Formula, Space group, System, Method, Remark, Result, experiment
LiNiAl2, No. 225, fixed LiPtAl2 cell, DFT (LDA), -, net magnetic moment μ 0.0 μ_B/atom, -
Pd3Zn, Pmmm, on the lattice of Rh3Zn, r2SCAN+SOC, "doubtful: the average over energy may be far from the value at the Fermi level itself, and can even change the other way", DOS near E_F (about ±0.2 eV) 0.720 states/eV per atom, -
zinc blende beryllium monoxide, -, -, rSCAN, -, V/N 7 Å³ per atom, BeO (P63mc): volume = 6.90 Å³/atom (diffraction)
Nb5Fe, No. 123, "(001) biaxial strain, ε = -0.8%", TASK, -, DOS near E_F (about ±0.2 eV) 0.902 states/eV per atom; spin polarization near the Fermi level 10.52 %; maximum local spin moment 2.535 μ_B, -